1T-vanadium ditelluride [P-3m1, no. 164], +0.5% uniaxial strain along [0001] by TM -> net magnetic moment μ 0.37 μB per atom
AgNi8In3 [R3m], on the lattice of AgCu8In3 by BEEF-vdW -> net magnetic moment μ 0.14 μB per atom
nickel tantalate [Cmmm, no. 65] by LDA+U (remark: not the ground state) -> net magnetic moment μ 0.22 μB per atom
Co1 Fe1 Ni1 Pd1 [P2/m, no. 10] by GGA-PBEsol -> net magnetic moment μ 1.37 μB per atom; vs expt.: Fe0.25Co0.25Ni0.25Pd0.25 (alloy, Fm-3m): saturation moment per atom = 1.458 μB (50 K, isothermal magnetization curve)
Fe1 Mn4 Pt3 [Pmmm, no. 47] by GGA-PBEsol -> net magnetic moment μ 2.08 μB per atom
Er1 Fe1 Ga5 [P4/mmm, no. 123] by HSE -> net magnetic moment μ 0.59 μB per atom
Fe2 Ir1 Pt3 Rh3 [Cm, no. 8], +1.5% biaxial strain in the (010) plane, other dimensions held by HSE (remark: not the ground state) -> net magnetic moment μ 1.28 μB per atom
Al2 Co3 Fe1 [P4/mmm, no. 123], +1% uniaxial strain along [001], other dimensions held by MGGAC -> net magnetic moment μ 0.89 μB per atom
Cu2 Mn1 Pt1 [P4/mmm, no. 123], at 2.5 GPa by vdW-DF -> net magnetic moment μ 1.15 μB per atom
Mn1 Se8 W3 [R-3m, no. 166] by r2SCAN+rVV10 -> net magnetic moment μ 0.17 μB per atom
lanthanum vanadite [Imma, no. 74] by r²SCAN -> net magnetic moment μ 0.40 μB per atom
V2Fe2Co3 [R3m] by GGA-PBEsol -> net magnetic moment μ 1.16 μB per atom